First-principles data

| formula | symmetry | method | compression modulus [GPa] | lab value |
|---|---|---|---|---|
| titanium sesquioxide | P-1 | r²SCAN+U | 180 | Ti2O3 (R-3c): bulk modulus = 206 GPa (powder, synchrotron X-ray diffraction in a diamond anvil cell) |
| Ca2SnSe3 (calcium tin selenide) | Immm | r²SCAN+rVV10 | 54 | - |
| kotoite-type cadmium orthoborate | - | r²SCAN | 128 | - |
| Ti5Si3C | P6_3/mcm | r²SCAN | 161 | - |
| Sr6CuRu2O12 (strontium copper ruthenium oxide) | C2/m | r²SCAN | 124 | - |
| CuAl2Cl8 | P21/c | r²SCAN+rVV10 | 11 | - |
| WOF3 | P212121 | r²SCAN+U | 37 | - |
| Cr3O8 (chromium oxide) | Pnnm | r²SCAN+U | 34 | - |